Calculated properties

At the PBEsol level, the Ti-Mo-Cu compound Ti2Mo9Cu (C2/m) (under +2.25% shear between [100] and [001]) shows a DOS within ~0.4 eV of EF of 0.737 states/eV per atom and an E(ε) − E(0) of 2.112 meV atom⁻¹.

According to PBE, CaMg2Sb2 (P-3m1) has a crystallographic density Dx of 3.821 g/cm³, an average nearest-neighbor distance ⟨dNN⟩ of 2.951 Å, a cell length a of 4.689 Å, a unit-cell parameter c of 7.582 Å and an average distance from the Mg site to its 7 nearest neighbors of 3.087 Å. Experimentally, it has a density of 3.95 g/cm³ (Al2CaSi2 type, direct density measurement) and a = 4.66, c = 7.58 Å (Al2CaSi2 type, X-ray diffraction).

According to r²SCAN, Sb (Im-3m) has a DOS within ~0.2 eV of EF of 0.589 states/eV per atom, a ⟨vF⟩ of 14.77 10⁵ m/s, a G_VRH of 23.79 GPa, a Hill-averaged Young's modulus of 63.53 GPa, a Hill-averaged Poisson ratio of 0.336 and a vL (polycrystal) of 3.572 km s⁻¹. Experiment gives Sb (A7, R-3m) a shear modulus of 19.6 GPa. Experiment gives Sb (R-3m) a Young's modulus of 77.9 GPa (298 K) and a longitudinal speed of sound of 3.4 km/s. Experiment gives Sb (rhombohedral, R-3m) a Poisson's ratio of 0.33 (polycrystal, derived from measured elastic moduli).

At the rigid-ion Morse (force field) level, Ba2SrTi3O9 (barium strontium titanium oxide) (Cm) (biaxial ε∥ = +1%, (001) plane) (remark: doubtful) shows an atomic volume of 13 Å³ per atom.

At the PBE level, Ga3AlO6 (R32) (R32 order with 38% unlike pairs) (remark: doubtful: it includes the strain energy of another functional's geometry) shows an E_f of -2.1 eV/atom.

At the r²SCAN level, CoCu (P3m1) shows a DOS within ~0.2 eV of EF of 0.533 states/eV per atom, a near-EF spin polarization of -49.08 % and a highest spin moment of any atom of 1.903 μB.

According to PBE, CrMn3Ge4 (chromium manganese germanide) (R3) (under uniaxial strain of -3.6% in the [0001] direction, other dimensions fixed) has an average nearest-neighbor distance ⟨dNN⟩ of 2.398 Å, a shortest Cr–neighbor distance in the first coordination shell of 2.372 Å and a longest Cr bond length in the first coordination shell of 2.880 Å.

According to PW91, Al2GeSiO7 (Cm) has a calculated band gap of 3.8 eV.

At the PBE+D3(BJ) level, NbPBr (P-6m2) shows a crystallographic density Dx of 5.882 g/cm³, an average nearest-neighbor distance ⟨dNN⟩ of 2.575 Å, a cell length a of 3.322 Å, a unit-cell parameter c of 12.04 Å and an average distance from the Br site to its 3 nearest neighbors of 2.650 Å.

At the PBEsol level, hcp Cd (biaxial ε∥ = -1.5%, (0001) plane) shows a cell length a of 2.882 Å, an average nearest-neighbor distance ⟨dNN⟩ of 2.882 Å and a shortest Cd–neighbor distance in the first coordination shell of 2.882 Å. In experiments on unstrained Cd (P63/mmc), a = 2.979, c = 5.618 Å.

At the PBE level, the Co-Hf-Pt compound Co2HfPt2 (I4/mmm) shows a total magnetic moment per atom of 0.7 μ_B/atom.

At the PBE level, InGa2Al2As5 (Cm) (-2% biaxial strain in the (001) plane) shows a calculated band gap of 0.6 eV.

At the PBE level, δ-HfN shows a DOS within ~0.2 eV of EF of 0.309 states/eV per atom, a ⟨vF⟩ of 10.67 10⁵ m/s, a G_VRH of 161.9 GPa, a Hill-averaged Young's modulus of 404.8 GPa, a C11 of 588.7 GPa and a C12 of 110.6 GPa. In the lab, it shows a shear modulus of 202 GPa (cubic), a Young's modulus of 411 GPa (rock salt), a C11 of 679 GPa (295 K, neutron scattering) and a C12 of 119 GPa (295 K, neutron scattering).

At the PBE level, FePd3B2 (iron palladium boride) (Fmm2) (remark: not the ground state) shows an atomic volume of 11 Å³ per atom.

According to PET-MAD-S 1.6+D3(BJ) (machine-learned potential), Sb2Se2Te (R-3m) (biaxial ε∥ = +1%, (0001) plane) has an E(ε) − E(0) of 1.233 meV atom⁻¹ and a mean in-plane normal stress in the tension-positive convention of 0.683 GPa.

At the r²SCAN level, Cs5Mn2FeO6 (I-42d) shows a highest spin moment of any atom of 4.210 μB.

At the LDA level, ScPb2TaO6 (scandium lead tantalum oxide) (Amm2) (under uniaxial strain of +1% in the [001] direction) shows a calculated minimum direct band gap of 2.836 eV.

At the PET-MAD-S 1.6 (machine-learned potential) level, Lu6ZnPbC2 (lutetium zinc lead carbide) (P4/mmm) shows a G_VRH of 66.18 GPa, a Hill-averaged Young's modulus of 160.4 GPa, a C11 of 190.7 GPa, a C12 of 43.11 GPa, a C13 of 42.53 GPa and a C33 of 197.4 GPa.

At the PBE0@PBE level, PbSiO3 (Pm-3m) shows a calculated minimum direct band gap of 4.939 eV.

At the HSE06@PBE level, BaSrHf2O6 (P4/mmm) (-1% uniaxial strain along [110]) shows a calculated band gap of 5.4 eV.

According to PBEsol, Sb2TlP3 (P-6m2) has a DOS within ~0.2 eV of EF of 0.569 states/eV per atom.

According to GW (G0W0 from PBE), rutile GeO2 has a calculated band gap of 3.1 eV. When GeO2 (P42/mnm) is measured, the band gap is 4.68 eV (rutile, 10 K, optical absorption).

At the PBEsol level, an isolated sheet of InSbTe3 (remark: doubtful) shows an ionization potential (IP) of 4.8 eV.

According to PBE, InAlAsSb (R3m) (pressure: 2 GPa) (remark: doubtful: the gap is so narrow that the bands may be crossed or inverted) has a calculated minimum direct band gap of 0.141 eV.

According to PBEsol, BiSb3Se2Te4 (Cm) (biaxial ε∥ = -0.8%, (001) plane) has a cell length a of 19.92 Å, a lattice parameter b of 4.173 Å, a unit-cell parameter c of 7.319 Å, a crystallographic density Dx of 6.820 g/cm³, an average nearest-neighbor distance ⟨dNN⟩ of 2.951 Å and a shortest Se–neighbor distance in the first coordination shell of 2.812 Å.

According to SCAN, ZrTiCoSi2 (zirconium titanium cobalt silicide) (I-4m2) has a total magnetic moment per atom of 0.3 μ_B/atom.

At the PBEsol level, NbSi2 (niobium silicide) (Fm-3m) shows an energy difference ΔE with respect to the P6422 phase of 978.9 meV atom⁻¹.

At the revPBE level, the Ag-Mg-Au-Sn compound AgMgAuSn (F-43m) shows a DOS within ~0.2 eV of EF of 0.349 states/eV per atom and a ⟨vF⟩ of 8.753 10⁵ m/s.

At the r²SCAN level, hcp V (P63/mmc) shows an atomic volume of 14 Å³ per atom. When V (Im-3m) is measured, the volume is 13.89 Å³/atom (diffraction).

According to GW (G0W0 from PBE), AuScO2 (P63/mmc) (remark: doubtful: the step to a band edge, which was taken from another method's bands, may not hold here) has a calculated minimum direct band gap of 3.279 eV.

At the PBE+D3(BJ) level, Mo3ReS8 (molybdenum rhenium sulfide) (Pm) (+1.6% (001) biaxial strain, out-of-plane dimension fixed) shows a DOS within ~0.4 eV of EF of 0.263 states/eV per atom, an E(ε) − E(0) of 5.961 meV atom⁻¹ and a mean in-plane normal stress in the tension-positive convention of 3.424 GPa.

At the PBEsol level, YBi2O4Cl (P4/mmm) (+1.5% uniaxial strain along [001]) shows a calculated band gap of 1.1 eV. When unstrained YBi2O4Cl (P4/mmm) is measured, the band gap is 2.5 eV (powder, diffuse reflectance).